DFT results

[HSE06+D3] GeS2 in P4_2/nmc: formation energy = -0.38 eV/atom [expt.: GeS2 (P21/c): formation enthalpy -125 kJ/mol (at 298 K, by fluorine bomb calorimetry)]
[r2SCAN] Hf2CuN in P6_3/mmc: bulk modulus = 169 GPa